{"formula": "Sr3PdSn3Bi2", "sg": "P-62m", "case": "(10-10) surface plane, 14.1 Å film", "xc": "r²SCAN", "⟨d_NN⟩ [Å]": 3.037, "vertical distance between the film's topmost and bottommost nuclei [Å]": 12.57, "shortest nearest-neighbor distance [Å]": 2.831}
{"formula": "Ba6Pt2Au", "sg": "P-31m", "case": "(10-10) surface plane, 6.8 Å film", "xc": "r²SCAN", "surface energy per unit area [J/m2]": 0.53}
{"formula": "theta-TaN", "sg": "P-6m2", "case": "Al substituting for Ta, 1 in 18", "xc": "SG4", "remark": "doubtful: it includes the strain energy of another functional's geometry", "energy of substitution [eV]": 2.73}
{"formula": "TaPt3Ni", "sg": "C2/c", "case": "(110) surface, 8.5 Å film", "xc": "r²SCAN", "⟨d_NN⟩ [Å]": 2.589, "vertical distance between the film's topmost and bottommost nuclei [Å]": 7.859, "shortest nearest-neighbor distance [Å]": 2.557}
{"formula": "WNi2", "sg": "P6/mmm", "case": "(10-10) surface plane, 3.5 Å film", "xc": "r²SCAN", "average DOS within approximately ±0.2 eV of the Fermi level [states/eV per atom]": 0.870, "spin polarization P close to the Fermi level [%]": -36.84, "maximum local spin moment [μB]": 0.744}
{"formula": "PdSe2", "sg": "Pa-3", "case": "Y substituting for Pd, 1 in 8", "xc": "r²SCAN+D3(BJ)-ATM+SOC", "average DOS within approximately ±0.4 eV of the Fermi level [states/eV per atom]": 0.546}
{"formula": "AlBN2", "sg": "P-4m2", "case": "(100) surface plane, 12.6 Å film", "xc": "LDA", "CBM depth below vacuum [eV]": 3.70}
{"formula": "Zr2Ti2VN5", "sg": "R-3m", "case": "Na substituting for Zr, 1 in 8", "xc": "r²SCAN", "remark": "doubtful: the cells may differ in a second way, such as a distortion that only some of them made, so their differences needn't come from the stated change", "ΔV/V (per-atom volumes) [%]": -0.362}
{"formula": "Nb4VRu", "sg": "P4/mmm", "case": "(110) surface plane, 11.2 Å film", "xc": "HSE06", "calculated band gap [eV]": 0.00}
{"formula": "Bi2InS4I", "sg": "C2/m", "case": "(010) surface plane, 3.9 Å film", "xc": "HSE06", "⟨d_NN⟩ [Å]": 2.564, "vertical distance between the film's topmost and bottommost nuclei [Å]": 3.045, "shortest nearest-neighbor distance [Å]": 2.450}
{"formula": "BaAuO2", "sg": "C2/m", "case": "(110) surface plane, 20.6 Å film", "xc": "SevenNet-0 (machine-learned potential)", "surface energy per unit area [J/m2]": 0.53}
{"formula": "La4Pt3Au", "sg": "Pmm2", "case": "neutral gold on the platinum site (site 3 of 3), 32-atom cell", "xc": "BEEF-vdW", "average DOS within approximately ±0.4 eV of the Fermi level [states/eV per atom]": 0.807}
{"formula": "ordered W0.5Mo0.5SeTe", "sg": "Cm", "case": "two-dimensional structure, 1 layer", "xc": "r²SCAN+D3(BJ)", "energy of cleavage [J/m2]": 0.42}
{"formula": "Ga2Al2As3Sb", "sg": "Cmm2", "case": "S substituting for As (site 1 of 2), 1 in 12", "xc": "HSE06", "energy of substitution [eV]": 0.51}
{"formula": "triclinic bismuth orthoniobate", "case": "hydrogen replacing oxygen (site 8 of 8), 6.25% H", "xc": "vdW-DF3-opt1", "calculated largest spacing between adjacent energy levels near the Fermi level [eV]": 2.439, "calculated HOMO-LUMO gap [eV]": 0.000, "lab value": "undoped BiNbO4 (P-1): band gap = 3.36 eV (powder, diffuse reflectance)"}
{"formula": "CaAg2SnS4", "sg": "I-42m", "xc": "r²SCAN", "electron effective mass [mₑ]": 0.26}